[MACE-MPA-0 (machine-learned potential)] Os6Al2C [P4/mmm] (remark: without LO-TO splitting): ω_max(Γ) = 384 cm⁻¹
[MACE-MPA-0 (machine-learned potential)] Sn₂Mn₃V₃ [Pm] (remark: without LO-TO splitting): ω_max(Γ) = 239 cm⁻¹
[GFN1-xTB (tight binding)] Ga2AlAs3 [P3m1], -0.8% biaxial strain in the (10-10) plane (remark: without LO-TO splitting): ω_max(Γ) = 335 cm⁻¹
[PET-MAD-S 1.6 (machine-learned potential)] smithsonite (ZnCO₃) [R-3c], uniaxial strain ∥ [0001]: -3.6% (remark: without LO-TO splitting): ω_max(Γ) = 1397 cm⁻¹; vs experiment: unstrained ZnCO3 (R-3c): highest zone-centre phonon = 1408 cm⁻¹ (powder, Raman)
[SevenNet-0 (machine-learned potential)] C15 V₂Zr [Fd-3m] (remark: without LO-TO splitting): ω_max(Γ) = 149 cm⁻¹
[PET-OMat-S (machine-learned potential)] CsCl-type PdMg (remark: without LO-TO splitting): ω_max(Γ) = 234 cm⁻¹
[PET-OMat-S (machine-learned potential)] Ti3CoSi8 [Pm-3m] (remark: without LO-TO splitting): ω_max(Γ) = 406 cm⁻¹
[PET-OMat-S (machine-learned potential)] Nb₃TaP₄ [C2], -1.5% isotropic strain within the (001) plane (remark: without LO-TO splitting): ω_max(Γ) = 413 cm⁻¹